| Crystal | Space group | Case | Theory | Remark | Result | lab value |
|---|---|---|---|---|---|---|
| monoclinic Zn₄Mg₂S₃Se₃ | Pm | neutral point defect Znᵢ, supercell size: 24 atoms | HISS | - | calculated widest gap near the Fermi level 1.288 eV; calculated gap between filled and empty levels 1.194 eV | - |
| triclinic ZnCd₂Te₃ | P1 | point defect Se_Te (site 6 of 6), 1 out of 12 | DSH | - | calculated widest gap near the Fermi level 1.660 eV; calculated gap between filled and empty levels 1.660 eV | - |
| zinc-blende HgS | - | - | HSE06 | - | calculated widest gap near the Fermi level 0.430 eV; calculated gap between filled and empty levels 0.430 eV | HgS (F-43m): optical gap 0.54 eV (film, absorption edge from transmission and reflection) |
| MgLa2GeO6 | R-3 | neutral Mg-on-La antisite, 30-atom cell | B3LYP | - | calculated widest gap near the Fermi level 5.410 eV; net spin moment of the cell 1 μB; largest spin moment on one atom 0.121 μB | - |
| orthorhombic Zn₆SSe₅ | Pmm2 | - | GW (G₀W₀@r²SCAN) | - | calculated widest gap near the Fermi level 2.612 eV; calculated gap between filled and empty levels 2.612 eV | - |
| Fe2P2O7 | C2/m | neutral O vacancy (site 1 of 3), 33-atom cell | HSE06 | doubtful | calculated widest gap near the Fermi level 3.514 eV | - |
| wolframite InTaO4 | P2/c | Co substituting for Ta, 1 in 4 | HSE06 | - | calculated widest gap near the Fermi level 2.088 eV; calculated gap between filled and empty levels 2.088 eV; net spin moment of the cell 2 μB; largest spin moment on one atom 0.673 μB | - |
| orthorhombic InBr₂ | Pnna | point defect Pb_In (4-fold site), 1 out of 16 | HSE06 | - | calculated widest gap near the Fermi level 2.433 eV; calculated gap between filled and empty levels 0.000 eV | - |